Computed values

CdI2-type GeI2 (P-3m1) | HSEsol | cell length a: 4.205 Å | lattice parameter c: 6.953 Å [observed: a = 4.249 Å (CdI2 type)]
L12 Rh3Sc | r²SCAN+rVV10 | cell length a: 3.882 Å [observed: a = 3.898 Å (ordered Cu3Au type)]
hexagonal zinc(II) sulfide | LDA | cell length a: 3.739 Å | lattice parameter c: 6.141 Å [observed: a = 3.82, c = 6.238 Å (wurtzite)]
CsCl-type HoRh | revPBE+D3 | cell length a: 3.355 Å [observed: a = 3.387 Å (CsCl type)]
AlPd2 (Pnma) | r²SCAN+rVV10 | cell length a: 5.394 Å | unit-cell edge length b: 4.066 Å | lattice parameter c: 7.764 Å
CaTi2O4-type magnesium chromite | B3LYP | cell length a: 2.868 Å | unit-cell edge length b: 9.552 Å | lattice parameter c: 9.748 Å [observed: a = 2.851, b = 9.489, c = 9.679 Å (powder, X-ray diffraction, on the paper's own axes)]
stannite-type CZTSe | optB86b-vdW | cell length a: 5.719 Å | lattice parameter c: 11.449 Å [observed: a = 5.681, c = 11.34 Å (stannite, 300 K)]
Na2OSb2Ti2 (I4/mmm) | SCAN | cell length a: 4.153 Å | lattice parameter c: 16.412 Å [observed: a = 4.153, c = 16.56 Å (diffraction)]
EuSe2 (I4/mcm) | BLYP | cell length a: 6.531 Å | lattice parameter c: 7.938 Å [observed: a = 6.396, c = 7.859 Å (tetragonal, single crystal, 273 K, single-crystal X-ray diffraction)]
rutile CrO2 (P42/mnm) | BLYP | cell length a: 4.489 Å | lattice parameter c: 2.947 Å [observed: a = 4.41, c = 2.91 Å (tetragonal)]
skutterudite cobalt triphosphide | r²SCAN+rVV10 | cell length a: 7.675 Å [observed: a = 7.707 Å (skutterudite, 298 K)]
diamond cubic Si (Fd-3m) | optB86b-vdW | cell length a: 5.457 Å [observed: a = 5.431 Å (diamond cubic, 300 K)]